1. Ba2GeSi [Amm2, no. 38]: MACE-MPA-0 (machine-learned potential) bulk modulus 30 GPa
2. CaF2 [I4/mmm, no. 139], oxygen at the fluorine position (O_F), under -2% of biaxial strain in the (001) plane, 25% O: SCAN net spin moment of the cell 1 μB, largest spin moment on one atom 0.728 μB
3. GaAgSeS [P-4, no. 81]: PBEsol calculated widest gap near the Fermi level 0.630 eV, calculated gap between filled and empty levels 0.630 eV [lab value: GaAgSeS (alloy, I-42d): band gap = 2.33 eV (nanostructure, UV-vis absorption edge extrapolation)]
4. monoclinic ZrO2 [P21/c], (001) surface, 7.8 Å film: PBE (remark: doubtful: it includes the strain energy of another functional's geometry) surface energy 1.21 J/m2 [lab value: ZrO2 (monoclinic, P21/c): mean surface energy = 1.9 J/m² (surface enthalpy, derived from experimental data)]
5. (11-20)-oriented Ti2N surface [R-3m, no. 166], 7.5 Å film: PBE work function 3.12 eV
6. (11-20)-oriented AgYF4 surface [R-3m, no. 166], 7.9 Å film: LDA ionization potential 6.31 eV
7. MoNb [P2/m, no. 10]: MACE-MPA-0 (machine-learned potential) lowest optical phonon at the zone centre (negative if imaginary) 120.3 cm⁻¹
8. Al2PAs [Pmn21, no. 31]: PET-OMat-S (machine-learned potential) volume 22.1 Å³/atom
9. SnGe3 [Fmm2, no. 42]: PW91 density of states within about 0.4 eV of the Fermi level 0.098 states/eV per atom
10. Cu2BaPAs [I4mm, no. 107]: LDA density of states within about 0.4 eV of the Fermi level 0.458 states/eV per atom
11. AlScAs2 [R-3m, no. 166]: PBE volume 19.7 Å³/atom
12. PtTiTe4 [C2/m, no. 12]: optB88-vdW density of states within about 0.4 eV of the Fermi level 0.566 states/eV per atom
13. W2S3Se [P21/m, no. 11]: PBE+D3(BJ) lattice constant a 5.510 Å, lattice constant b 3.184 Å, lattice constant c 12.35 Å, density 8.325 g/cm³, mean distance to the nearest neighbour 2.427 Å, β of the conventional cell 90.43 °
14. (11-20)-oriented SnZnCTe surface [R3m, no. 160], 7.6 Å film: revPBE (remark: doubtful: it includes the strain energy of another functional's geometry) surface energy 0.36 J/m2
15. GaAlAsBi [R3m, no. 160]: PBE formation energy -0.10 eV/atom
16. InAlN2 [P3m1], (11-20) surface, 5.0 Å film: PET-OMat-S (machine-learned potential) surface energy 1.48 J/m2
17. Se [P3121, no. 152], chlorine substitutional (Cl_Se), under -0.8% of biaxial strain in the (0001) plane, 1 in 27: HSE03 (remark: doubtful: the step to a band edge, which was taken from another method's bands, may not hold here) calculated gap between filled and empty levels 0.000 eV
18. (100)-oriented SnSi2Ge3 surface [I-4m2, no. 119], 8.2 Å film, hydrogen-capped: LDA (remark: doubtful: it includes the strain energy of another functional's geometry) surface energy relative to the bulk and H2 molecules 0.102 J/m²
19. (010)-oriented β-AlLi5O4 surface, 12.8 Å film: PBEsol electron affinity 1.61 eV
20. Cd3SSeTe [P3m1], (11-20) surface, 4.3 Å film: revPBE ionization potential 5.58 eV
21. (110)-oriented GaRhLi2 surface [F-43m, no. 216], 8.4 Å film: LDA calculated band gap 0.00 eV
22. AlInSb2 [P-4m2, no. 115], neutral interstitial aluminum (Al_i), 32-atom cell, from the pure elements: MACE-MPA-0 (machine-learned potential) formation energy 1.46 eV
23. (110)-oriented FeNaCs2F6 surface [Fm-3m, no. 225], 6.1 Å film: PBEsol mean distance to the nearest neighbour 2.165 Å, distance between the film's outermost nuclei 5.482 Å, shortest distance between two atoms 1.884 Å
24. 2H beta-GaSe, neutral antisite gallium on the selenium sublattice (Ga_Se), 32-atom cell: PBE+D3(BJ) mean outward shift of the defect site's first shell of neighbours 0.073 Å, largest shift of a host atom 0.123 Å
25. tetragonal Al3Zr: r2SCAN lattice constant a 3.997 Å, lattice constant c 17.22 Å [lab value: a = 4.013, c = 17.32 Å (D0_23 type)]
26. BiSbSe2Te [R3m, no. 160], sheet, 1 layer: PBE+D3(BJ) calculated band gap 0.91 eV [lab value: bulk BiSbSe2Te (alloy, R-3m): band gap = 0.26 eV (5 K, onset of infrared transmittance)]
27. LaCI, neutral carbon vacancy (V_C) in a sheet, 24-atom cell: PBEsol work function 4.60 eV
28. SnSiO4 [P-421m], (100) surface, 6.8 Å film: HSE06@PBE calculated band gap 3.71 eV
29. high-temperature tetragonal NbPO5, neutral interstitial oxygen (O_i), 28-atom cell: PBEsol largest shift of a host atom 0.514 Å
30. (010)-oriented GeSi2N4 surface [P21/m, no. 11], 4.5 Å film: HSE06@PBE electron affinity 4.86 eV
31. PbNb6Si [Pm-3, no. 200]: PBEsol formation energy -0.15 eV/atom
32. (010)-oriented ZrHfSe4 surface [P21/m, no. 11], 5.9 Å film: HSE06@PBE ionization potential 5.44 eV